According to SevenNet-l3i5 (machine-learned potential), RuCoNiSi₆ (I4mm) has a K_0 of 172 GPa.
At the PET-OMat-S (machine-learned potential) level, ScTi₃N₄ (Pm-3m) (with the lattice vectors of ScAl₃N₄) shows a K_0 of 324 GPa.
At the PBE+D3 level, In₂PSb (P-4m2) shows a K_0 of 50 GPa.
At the DFT-PBE level, Pb₅STe₄ (I4/mmm) shows a K_0 of 39 GPa.
At the DFT-PBEsol level, YGaO₃ (C2/m) shows a K_0 of 151 GPa.
At the DFT (r2SCAN) level, SiGe (Imm2) shows a K_0 of 84 GPa.
At the AM05 level, fluorite TiO2 (Fm-3m) shows a K_0 of 267 GPa. In the lab, TiO2 (rutile, P42/mnm) shows a bulk modulus of 203 GPa (powder, isothermal, K' assumed 4, cubic anvil press XRD).
At the MACE-MPA-0 (machine-learned potential) level, YNbO4 (Cmmm) shows a K_0 of 161 GPa.
At the PET-OMat-S (machine-learned potential) level, ScBi₂FeO₆ (R3) shows a K_0 of 103 GPa.
At the DFT (r2SCAN) level, Ca2SnTiO6 (Pmm2) shows a K_0 of 133 GPa.
At the PET-OMat-S (machine-learned potential) level, TbAg2Ga (Fm-3m) shows a K_0 of 75 GPa.
At the PET-OMat-S (machine-learned potential) level, ScInN2 (Cm) shows a K_0 of 177 GPa.
At the PET-OMAD-S (machine-learned potential) level, Li₇BiO₆ (R3) shows a K_0 of 82 GPa.
According to PET-OMat-S (machine-learned potential), TiCrAlC (P63mc) has a K_0 of 141 GPa.
At the MACE-MPA-0 (machine-learned potential) level, MgHgZn₂O₄ (Pm) shows a K_0 of 102 GPa.
At the SevenNet-0 (machine-learned potential) level, Sb2Ga2PAs3 (Cm) shows a K_0 of 47 GPa.
According to DFT-PBE, Mg₇V (Fm-3m) (remark: not the ground state) has a K_0 of 40 GPa.
According to DFT (r2SCAN), sphalerite ZnTe has a K_0 of 50 GPa. Measurements on it find a bulk modulus of 51 GPa.
At the SevenNet-0 (machine-learned potential) level, YScTe2 (R-3m) shows a K_0 of 58 GPa.
According to MACE-MPA-0 (machine-learned potential), CuNi₂TeO₆ (R3) has a K_0 of 167 GPa.
According to rigid-ion Morse (force field), Ba2SrTi3O9 (P-3m1) has a K_0 of 164 GPa.
According to DFT-PBEsol, Cd₃MgSe₃Te (P3m1) has a K_0 of 47 GPa.
According to SevenNet-0 (machine-learned potential), IrRhNiAl₃ (P3m1) has a K_0 of 190 GPa.
According to PET-OMAD-S (machine-learned potential), In4PSb3 (Cm) has a K_0 of 46 GPa.